According to r²SCAN, α-GeTe has a min. optical phonon freq. at Γ (imag. as negative) of 106.3 cm-1, an average lattice thermal conductivity at room temperature of 3.479 W/m·K, a κ_L (⊥ c, 300 K) of 4.250 W/m·K, a phonon thermal conductivity along the c-axis at room temperature of 1.936 W/m·K and an isotropic average of the lattice thermal conductivity tensor at room temperature in the absence of isotopic disorder of 3.582 W/m·K. Experiment gives it a thermal conductivity of 7 W/(m K) (300 K) and a thermal conductivity of 3.37 W/(m K) (rhombohedral, polycrystal, 7.8e+20 carriers per cm³, 298 K, lattice part). At the r2SCAN-L level, KCoO2 (P4/nmm) (remark: not the ground state) shows an atomic volume of 14.4 Å^3/atom. As measured, KCoO2 (P4/nmm) has a volume of 14.36 Å³/atom (diffraction). At the PBEsol+SOC level, Fe7Al2 (P-3m1) (at 6 gigapascals) shows a near-Fermi-level density of states (DOS, window half-width ≈ 0.2 eV) of 0.849 states/eV per atom, a largest on-site spin moment of 2.321 Bohr magnetons and a maximum absolute site-resolved orbital moment m_orb of 0.067 Bohr magnetons. According to rev-vdW-DF2, In4AuSb5 (Imm2) has an atomic volume of 35.4 Å^3/atom. At the DFT-LDA level, Na2OsZnC6N6 (Fm-3m) shows a conduction-band effective mass of 0.71 m_e. According to LAK, Nb2TaMo3 (P2/m) (remark: doubtful: it includes the strain energy of another functional's geometry) has a ΔE_f of -0.03 eV atom⁻¹. At the r2SCAN+SOC level, ordered Cd0.4Zn0.6 (P-3m1) (constrained to the Au2Zn3 lattice) shows a near-Fermi-level density of states (DOS, window half-width ≈ 0.2 eV) of 0.229 states/eV per atom. At the BEEF-vdW level, VMo (Pm-3m) shows a θ_D^el of 399.8 K. At the GGA-PBEsol level, In5N2PAs2 (R3m) (remark: without LO-TO splitting) shows a highest-frequency Γ mode without LO–TO splitting of 506 cm-1. According to HSE, LaY3PSbBi2 (Pm) has a calculated energy band gap of 0.00 eV. At the GGA-PBEsol level, ZrInSi2 (P4/mmm) shows a near-Fermi-level density of states (DOS, window half-width ≈ 0.2 eV) of 0.596 states/eV per atom, a direction-averaged ω_p of 6.930 eV, an intraband plasma frequency ω_p (E ∥ ab) of 6.814 eV, a c-axis Drude plasma frequency of 7.157 eV, a direction-averaged ρλ of 8.161 10⁻¹⁶ Ω m² and a ρλ figure of merit for basal-plane transport of 8.232 10⁻¹⁶ Ω m². At the AFQMC level, BeTe (F-43m) shows an atomic volume of 22.3 Å^3/atom.